Calculated properties

rhombohedral ordered Si0.5Sn0.5 (No. 166); DFT (r2SCAN); D(E) averaged from about 0.2 eV below to about 0.2 eV above E_F: 0.171 states/eV per atom
hexagonal BaAu2 (No. 191); RPA@r2SCAN; heat of formation: -0.72 eV per atom
rhombohedral LiCuHfBr6 (No. 146), strained +1.5% in shear between [1-100] and [0001]; DD-PBE0; theoretical electronic band gap: 4.03 eV
wurtzite ZnTe (P63mc), -2.4% biaxial strain in the (10-10) plane; DFT (r2SCAN); theoretical direct band gap: 1.743 eV; vs measured: ZnTe (P63mc): band gap = 2.3 eV (nanostructure, micro-photoluminescence of single nanowires at room temperature)
SiSSe (Ima2), at 2 GPa; GW (G₀W₀@HSE06); theoretical direct band gap: 4.408 eV
cubic Ba3GeS5 (No. 215); DFT (PBEsol); m_e*: 0.66 m_0
orthorhombic BaCa4Bi2O2 (No. 25); DFT (PBEsol); heat of formation: -1.77 eV per atom
rhombohedral ordered Hg0.6Mg0.4Se (No. 160); DFT (r2SCAN); heat of formation: -0.73 eV per atom
hexagonal scandium monoxide (No. 194); DFT (r2SCAN); out-of-plane (c-axis) ρλ product: 6.241 10⁻¹⁶ Ω m²
orthorhombic MgNiO2 (No. 47), [001] axis strained uniaxially by -4.5%; DFT (r2SCAN); highest phonon frequency at q = 0 for the cell used in the calculation: 648.9 cm^-1; max. atomic spin moment m_s: 1.563 μ_B; ΔE vs. the undeformed cell: 21.99 meV/atom; applied uniaxial stress (σ > 0 for tension): -18.51 GPa
CuHg2InSe4 (I-42m); DFT (PBEsol); G_VRH: 17.98 GPa; Hill Young's modulus E_H: 48.79 GPa; elastic tensor component C11: 69.58 GPa; elastic tensor component C12: 49.69 GPa; elastic tensor component C13: 50.36 GPa; elastic tensor component C33: 72.23 GPa
paraguanajuatite (bismuth selenide), [0001] axis strained uniaxially by -4.5%; DFT (LDA) (remark: without LO-TO splitting); ω_max(Γ): 176 cm^-1; vs measured: unstrained Bi2Se3 (rhombohedral, R-3m): highest zone-centre phonon = 174 cm⁻¹ (Raman spectroscopy)